{"compound": "Pt5PdGe2Si", "space_group": "Amm2, #38", "system": "+1.6% biaxial strain in the (001) plane", "method": "DFT (PBEsol)", "distance from Pd to its farthest first-shell neighbor [Å]": 2.891, "out-of-plane strain ε⊥ for the (001) orientation [%]": -2.108}
{"compound": "ScCu2InO4", "space_group": "C2/m, #12", "method": "MACE-MPA-0 (machine-learned potential)", "G_VRH [GPa]": 34.54, "Hill Young's modulus EH [GPa]": 94.44, "νH": 0.367, "polycrystalline longitudinal elastic wave velocity vl [km s⁻¹]": 5.573, "speed of sound (shear waves, polycrystal) [km s⁻¹]": 2.554, "Debye characteristic temperature from elastic data [K]": 357.6}
{"compound": "MgTiO3", "space_group": "P4mm", "lab value": "MgTiO3 (R-3): volume = 10.25 Å³/atom (diffraction)", "method": "SCAN", "V/N [Å³/atom]": 12}
{"compound": "ScAlO3", "space_group": "R32", "system": "+2.4% uniaxial strain along [0001]", "lab value": "unstrained ScAlO3 (Pnma): volume = 9.30 Å³/atom (293 K, diffraction)", "method": "PET-OMat-S (machine-learned potential)", "V/N [Å³/atom]": 10}